First-principles data

PBE run on monoclinic RbLi2CaSe4 in Cm, #8, neutral V_Rb center, 32 atoms per supercell (remark: doubtful) finished: mean density of states in a window of roughly ±0.4 eV centred on EF = 0.286 states/eV per atom
PBEsol run on D03 Fe3Ni, Mn_Ni center, 1/8 substitution finished: mean density of states in a window of roughly ±0.4 eV centred on EF = 1.087 states/eV per atom, spin polarization near the Fermi level = -34.46 %, largest on-site spin moment = 2.684 μ_B
r2SCAN run on C15 ZrZn2 in Fd-3m, neutral Zr vacancy, 24-atom cell finished: mean density of states in a window of roughly ±0.4 eV centred on EF = 0.737 states/eV per atom
optB88-vdW run on TaNb3 in Fm-3m finished: mean density of states in a window of roughly ±0.4 eV centred on EF = 1.404 states/eV per atom
PBE run on Nb4Zn3Al6Si3 in Pmm2 finished: mean density of states in a window of roughly ±0.4 eV centred on EF = 0.286 states/eV per atom
BLYP run on hexagonal Mg7Ti in P-6m2, #187, Li_Mg center (site 1 of 3), 1/21 substitution finished: mean density of states in a window of roughly ±0.4 eV centred on EF = 0.704 states/eV per atom, spin polarization near the Fermi level = 13.94 %, largest on-site spin moment = 1.438 μ_B
PBEsol run on C15 ScIr2 in Fd-3m, neutral Sc vacancy, 24-atom cell finished: mean density of states in a window of roughly ±0.4 eV centred on EF = 0.786 states/eV per atom
PBEsol run on monoclinic NiPtAs4 in P2_1/c, #14, P_As center (next to 1 As, 2 Ni and 1 Pt), 1/16 substitution finished: mean density of states in a window of roughly ±0.4 eV centred on EF = 0.198 states/eV per atom
rev-vdW-DF2 run on TaW in Pm-3m finished: mean density of states in a window of roughly ±0.4 eV centred on EF = 0.687 states/eV per atom, orientationally averaged unscreened plasma frequency = 8.133 eV, ⟨ρλ⟩ (orientational average) = 6.217 10⁻¹⁶ Ω m², ΔE_mix vs. Im-3m W and Im-3m Ta = -100.1 meV/atom
PBE run on tetragonal TiNbO4 in P-42_1m, #113 finished: mean density of states in a window of roughly ±0.4 eV centred on EF = 0.517 states/eV per atom
PBEsol run on Si5C3 in Pm, neutral Si vacancy (site 3 of 5), 32-atom cell finished: mean density of states in a window of roughly ±0.4 eV centred on EF = 0.115 states/eV per atom
PBEsol run on FeB4 in Pnnm (remark: doubtful) finished: mean density of states in a window of roughly ±0.4 eV centred on EF = 0.314 states/eV per atom
LDA run on FeI2 in P-3m1 finished: mean density of states in a window of roughly ±0.4 eV centred on EF = 1.126 states/eV per atom, spin polarization near the Fermi level = -96.59 %, largest on-site spin moment = 3.438 μ_B [experiment: ordered moment = 3.7 μB (for Fe)]
PBE run on tetragonal BaAl4 in I4/mmm, #139, Si_Al center (4-fold site), 5% Si doping finished: mean density of states in a window of roughly ±0.4 eV centred on EF = 0.296 states/eV per atom
r2SCAN run on D019 WIr3 finished: mean density of states in a window of roughly ±0.4 eV centred on EF = 0.544 states/eV per atom
r²SCAN+D3(BJ)-ATM run on Si3CGe2 in Cm, B substituting for C (site 1 of 2), 1 in 6 finished: mean density of states in a window of roughly ±0.4 eV centred on EF = 0.073 states/eV per atom
PBE run on trigonal Sr3Zr2NbO9 in P-3m1, #164 (remark: doubtful) finished: mean density of states in a window of roughly ±0.4 eV centred on EF = 0.200 states/eV per atom
PBE run on HfZr5N6 in P-1, Sc substituting for Zr (site 2 of 3), 1 in 10 finished: mean density of states in a window of roughly ±0.4 eV centred on EF = 0.296 states/eV per atom
PW91 run on rhombohedral CdFeO2 in R-3m, #166, N_O center, 25% N doping finished: mean density of states in a window of roughly ±0.4 eV centred on EF = 0.716 states/eV per atom, spin polarization near the Fermi level = -64.19 %, total spin moment per cell = 7.802 μ_B, largest on-site spin moment = 3.647 μ_B
r2SCAN run on tetragonal PdAu2Cu5 in P4/mmm, #123 finished: mean density of states in a window of roughly ±0.4 eV centred on EF = 0.265 states/eV per atom
PW91 run on cubic ZnMn2Se4 in Fd-3m, #227 finished: mean density of states in a window of roughly ±0.4 eV centred on EF = 0.558 states/eV per atom, spin polarization near the Fermi level = 19.24 %, largest on-site spin moment = 3.466 μ_B
PBEsol run on cubic Cd3Pr in Fm-3m, #225 (remark: not the ground state) finished: mean density of states in a window of roughly ±0.4 eV centred on EF = 1.901 states/eV per atom, spin polarization near the Fermi level = 79.79 %, largest on-site spin moment = 2.213 μ_B
LAK run on rhombohedral Li4PdCdIn2 in R3m, #160 finished: mean density of states in a window of roughly ±0.4 eV centred on EF = 0.318 states/eV per atom
PBEsol run on Cd4TeS3 in Pm-3m finished: mean density of states in a window of roughly ±0.4 eV centred on EF = 0.158 states/eV per atom
r²SCAN+rVV10 run on trigonal In2GaTe2Se in P3m1, #156 finished: mean density of states in a window of roughly ±0.4 eV centred on EF = 0.378 states/eV per atom
PBEsol run on Bi2ScTiO6 in R3 finished: mean density of states in a window of roughly ±0.4 eV centred on EF = 0.260 states/eV per atom
PBE run on orthorhombic Ta2Nb2MoWP6 in Amm2, #38 finished: mean density of states in a window of roughly ±0.4 eV centred on EF = 0.348 states/eV per atom
LDA run on CaFe2As2 in Fmmm (remark: doubtful) finished: mean density of states in a window of roughly ±0.4 eV centred on EF = 0.712 states/eV per atom
r2SCAN run on monoclinic MnVAlB2 in C2/m, #12 finished: mean density of states in a window of roughly ±0.4 eV centred on EF = 0.482 states/eV per atom, mixing enthalpy with respect to Cmmm Mn2AlB2 and Cmmm V2AlB2 = 7.682 meV/atom
r2SCAN run on white tin (Sn) finished: mean density of states in a window of roughly ±0.4 eV centred on EF = 0.462 states/eV per atom
revPBE run on monoclinic Hf6Al2CN in C2/m, #12 finished: mean density of states in a window of roughly ±0.4 eV centred on EF = 0.526 states/eV per atom
rev-vdW-DF2 run on monoclinic ordered PtS0.25Se1.75 in Pm, #6, As_Se center (site 5 of 5), 14.3% As doping finished: mean density of states in a window of roughly ±0.4 eV centred on EF = 0.240 states/eV per atom